First-principles data

With r2SCAN, we obtain for MgZnO2 [P4/nmm] (2 + 2 superlattice) an isotropic average of the lattice thermal conductivity tensor at 300 K of 14.98 W/(m·K), an in-plane (⊥ c) lattice thermal conductivity at 300 K of 17.48 W/(m·K), a κ_L along the c axis at 300 K of 9.980 W/(m·K) and a mean phonon thermal conductivity κ_ph at 300 K, excluding phonon-isotope scattering of 15.26 W/(m·K).

With MACE-MPA-0 (machine-learned potential), we obtain for orthorhombic NaBiTi₂O₆ [Imm2, #44] (remark: without LO-TO splitting) a highest Γ-point phonon frequency of 790 cm⁻¹.

Calculations on Sc4La3BiO12 [P1] (+2% biaxial strain in the (001) plane) with mBEEF yield a calculated band gap of 3.86 eV.

Calculations on hexagonal Sr₂NiCuSb₂ [P6̄m2, #187] with HSE06 yield a stiffness matrix element C33 of 77.45 GPa, a stiffness matrix element C44 of 29.51 GPa, a ν_VRH of 0.278, a longitudinal wave speed c_L in a polycrystal of 4.011 km/s, a transverse sound velocity v_t of the polycrystalline aggregate of 2.223 km/s and a Debye characteristic temperature from elastic data of 249.3 K.

Calculations on cubic MgZrNi₂ [Fm3̄m, #225] with PBEsol yield a volume of 14.7 Å3/atom.

Calculations on NaBa2TaO5 [Immm] with PBEsol yield an E_form of -2.66 eV/atom.

Calculations on orthorhombic Ca₄OS₃ [Pmn2₁, #31] (+3.6% [100]/[010] shear strain) with PBEsol yield a lowest optical-branch frequency at the BZ center (negative for an imaginary mode) of 41.64 cm⁻¹.

Calculations on orthorhombic In₂Al₂P₃N [Pmm2, #25] with PBEsol (remark: without LO-TO splitting) yield a highest Γ-point phonon frequency of 471 cm⁻¹.

With WC, we obtain for tetragonal ScAl₂N₃ [I4̄m2, #119] a K_0 of 177 GPa.

Calculations on tetragonal Na₂CdSnTe₄ [I4̄, #82] with r2SCAN+rVV10 yield a volume of 37.1 Å3/atom.

Calculations on tetragonal VPd₂Ag [P4/mmm, #123] with r2SCAN yield a lattice parameter a of 2.776 Å, a cell parameter along the c axis of 7.773 Å, a D_calc of 10.30 g/cc and an average nearest-neighbor distance ⟨d_NN⟩ of 2.675 Å.

With rVV10, we obtain for WSCl4 [P-1] a volume of 25.6 Å3/atom. As measured, it has a volume of 26.27 Å³/atom (diffraction).

Calculations on monoclinic CuAu₃F₈ [C2/m, #12] with HSE06+D3(BJ) yield an orientationally averaged effective hole mass (harmonic average) of 1.543 m0, a highest phonon frequency at q = 0 for the cell used in the calculation of 530.9 cm⁻¹, a maximum atom-resolved spin moment of 0.797 μB and an energy relative to the composition-weighted average of AuF₂ and CuF₂ in their Cmce forms of -59.50 meV per atom.

Calculations on tetragonal AgMnSe₂ [I4̄2d, #122] with HSEsol (remark: not the ground state; doubtful: it relaxed to a cell whose proportions differ from the given one's by over 8%) yield a calculated band gap of 0.00 eV.

With PBEsol, we obtain for orthorhombic CaMg₂S₃ [Immm, #71] (remark: without LO-TO splitting) a highest Γ-point phonon frequency of 326 cm⁻¹.

With r2SCAN, we obtain for tetragonal Os₄Al₃Si [P4/mmm, #123] (lattice fixed to that of Fe₄Al₃Si) (remark: doubtful: it relaxed to a cell whose proportions differ from the given one's by over 8%) a lowest optical-branch frequency at the BZ center (negative for an imaginary mode) of 96.84 cm⁻¹.

Calculations on rhombohedral Sc₂N [R3̄m, #166] with rVV10 (remark: without LO-TO splitting) yield a highest Γ-point phonon frequency of 444 cm⁻¹.

Calculations on monoclinic RbKO₆ [C2/m, #12] with HSE03 yield a volume of 17.8 Å3/atom.

Calculations on orthorhombic Sn₂STe [Pmn2₁, #31] (lattice fixed to that of Ge₂STe) with LDA yield a calculated band gap of 0.00 eV.

Calculations on tetragonal CaRhSi₃ [I4mm, #107] with HSE06 (remark: doubtful: it includes the strain energy of another functional's geometry) yield an E_form of -0.67 eV/atom.

With HSE06, we obtain for NbRh7 [Fm-3m] a volume of 13.9 Å3/atom.

With r2SCAN, we obtain for tetragonal Sr₂Ir₂AlSi [P4mm, #99] (-4.5% biaxial strain parallel to (001)) (remark: without LO-TO splitting) a highest Γ-point phonon frequency of 400 cm⁻¹.

With PBEsol, we obtain for tetragonal IrCoNi₂Si₂ [P4mm, #99] a K_0 of 236 GPa.

With PBEsol, we obtain for cubic TaNb [Fd3̄m, #227] a lowest optical-branch frequency at the BZ center (negative for an imaginary mode) of 145.6 cm⁻¹.